Computed values

- GdScS₃ (Pnma, orthorhombic): HSE06 hybrid DFT average volume per atom 21.5 Å^3/atom; vs lab value: volume 21.24 Å³/atom (diffraction)
- cesium metavanadate (Pbcm, orthorhombic): B3LYP (remark: it relaxed far from the starting structure) average volume per atom 23.7 Å^3/atom; vs lab value: volume 19.11 Å³/atom (diffraction)
- La₅Si₃ (I4/mcm, tetragonal): HSE06 hybrid DFT average volume per atom 28.2 Å^3/atom; vs lab value: volume 28.05 Å³/atom (diffraction)
- CdI2-type iron(II) iodide: r²SCAN0 average volume per atom 34.1 Å^3/atom
- 3R-silver indium oxide: r²SCAN+D3 average volume per atom 14.6 Å^3/atom; vs lab value: volume 14.63 Å³/atom (diffraction)
- BaV₂O₆·H₂O (P2₁2₁2₁, orthorhombic): vdW-DF-cx average volume per atom 13.4 Å^3/atom
- B2 ErAu: r²SCAN+D3 average volume per atom 21.7 Å^3/atom; vs lab value: volume 22.08 Å³/atom (diffraction)
- Ba₂HgS₅ (Pnma, orthorhombic): HSE06 hybrid DFT average volume per atom 28.2 Å^3/atom; vs lab value: volume 27.67 Å³/atom (293 K, diffraction)
- α-lithium metaborate: LAK average volume per atom 9.3 Å^3/atom; vs lab value: volume 9.26 Å³/atom (diffraction)
- rock-salt EuTe (Fm-3m): r²SCAN+rVV10, at 300 K with vibrations average volume per atom 34.9 Å^3/atom; vs lab value: volume 35.68 Å³/atom (diffraction)
- Ru₂Ge₃ (P4̄c2, tetragonal): optB86b-vdW average volume per atom 15.4 Å^3/atom; vs lab value: volume 14.76 Å³/atom (diffraction)
- double perovskite barium gadolinium niobate (I4/m, tetragonal): HSE06 hybrid DFT average volume per atom 15.3 Å^3/atom; vs lab value: volume 15.33 Å³/atom (diffraction)
- KBH4 (P42/nmc): LAK average volume per atom 11.6 Å^3/atom; vs lab value: volume 12.01 Å³/atom (diffraction)
- CsCl-type cesium auride: SCAN average volume per atom 38.5 Å^3/atom; vs lab value: volume 38.60 Å³/atom (293 K, diffraction)
- half-Heusler yttrium platinum antimonide: r²SCAN+D3 average volume per atom 23.4 Å^3/atom; vs lab value: volume 23.05 Å³/atom (diffraction)
- orthorhombic beryllium silicon nitride: vdW-DF2 average volume per atom 8.7 Å^3/atom; vs lab value: volume 8.36 Å³/atom (diffraction)
- MoPt2-type VPt2 (Immm): DFT-LDA average volume per atom 13.9 Å^3/atom; vs lab value: volume 14.39 Å³/atom (diffraction)
- calcium carbide (I4/mmm, tetragonal): AM05 average volume per atom 15.6 Å^3/atom; vs lab value: CaC2 (P-1): volume 16.32 Å³/atom (diffraction)
- Cs₂CdGe₃Se₈ (P2₁2₁2₁, orthorhombic): revPBE (remark: it relaxed far from the starting structure) average volume per atom 39.7 Å^3/atom; vs lab value: volume 31.10 Å³/atom (293 K, diffraction)
- Y5Si3 (P63/mcm): r²SCAN+D3 average volume per atom 24.4 Å^3/atom
- monoclinic zirconia (P2₁/c, monoclinic): PBEsol, at 300 K with vibrations, on the crystal relaxed again in that average volume per atom 11.7 Å^3/atom; vs lab value: volume 11.73 Å³/atom (298 K, diffraction)
- pyrite-type rhodium diselenide: vdW-DF2 average volume per atom 21.1 Å^3/atom; vs lab value: volume 17.84 Å³/atom (diffraction)
- Cu2ZnSiS4 (Pmn21): optB88-vdW average volume per atom 18.4 Å^3/atom; vs lab value: volume 18.26 Å³/atom (296 K, diffraction)
- 8H hexagonal perovskite LiBa₄Ta₃O₁₂: DFT (PBE) average volume per atom 14.2 Å^3/atom; vs lab value: volume 13.91 Å³/atom (diffraction)